PET-OMat-S (machine-learned potential) predicts that NiSi (nickel monosilicide) [Pmmn] has a volume of 11.6 A^3/atom. In experiments on NiSi (Pnma), the volume is 12.09 Å³/atom (diffraction).
DFT-r2SCAN gives B1 sodium fluoride a volume of 12.0 A^3/atom. In the lab, it shows a volume of 12.44 Å³/atom (303 K, diffraction).
DFT-PBE predicts that Pb₂SSe [R3m] has a volume of 38.8 A^3/atom.
DFT-r2SCAN gives Ta2WMoC4 [Amm2] (+3% biaxial strain in the (010) plane) (remark: doubtful) a strain-induced change in total energy of 42.78 meV/atom.
RPBE gives AgNiCu₂ [P4mm] a ⟨vF⟩ of 5.212 10⁵ m/s.
DFT-PBEsol gives VNbSi₂ [Pmmm] a ΔEf of -0.37 eV/atom.
PBEsol+D3+SOC predicts that Al4Se3S [P3m1] has a calculated band gap of 1.11 eV.
PET-OMAD-S (machine-learned potential) predicts that GaAl2PAs2 [I-4m2] has a volume of 22.0 A^3/atom.
DFT-PBEsol gives an ultrathin sheet of Nb₄S₃O₅ an average nearest-neighbour interatomic distance of 2.140 Å, a thickness d from the bottommost to the topmost atom of 3.403 Å, a unit-cell parameter a of 6.211 Å, a b-axis length of 10.47 Å and an average Nb-site bond length (first coordination sphere) of 2.063 Å.
DFT (LDA) gives YMn2GeC [Cmcm] (no spin) a density of electronic states g(E) within roughly 0.4 eV on either side of the Fermi level of 0.959 states/eV per atom.
DFT-PBEsol gives Sc₃YIn₂Ga₃N₉ [P31m] a crystal density of 6.474 g/cc, an average nearest-neighbour interatomic distance of 2.177 Å, a unit-cell parameter a of 5.505 Å, a c lattice constant of 7.708 Å and a mean bond length between the Ga site and its 6 nearest neighbours of 2.177 Å.
PW91 gives Pb₂TiNbO₆ [P4/mmm] (remark: doubtful) a net spin moment of 0.00 μB/atom.
DFT-PBE predicts that A15 Mo₃Pt [Pm3̄n] (biaxial ε∥ = +2%, (111) plane) has a unit-cell parameter a of 5.032 Å, a crystal density of 12.60 g/cc, an average nearest-neighbour interatomic distance of 2.589 Å, a smallest first-neighbour distance of platinum of 2.805 Å, a first-shell Pt bond distance (max.) of 2.822 Å and a (111) out-of-plane strain of -2.694 %. Experimentally, unstrained Mo3Pt (Pm-3n) has a = 4.987 Å.
DFT-PBE predicts that MnFeCo₂ [P2/m] (uniaxial strain ∥ [100]: +2%) has a net spin moment of 2.18 μB/atom.
PBE+D3(BJ) predicts that In₂Ga₂AlP₅ [R3m] (pressurized to 1 GPa) has a volume of 22.2 A^3/atom.
DFT-r2SCAN predicts that CaFe₃V₄O₁₂ [C2/m] has a largest atomic spin magnetic moment of 3.700 μ_B.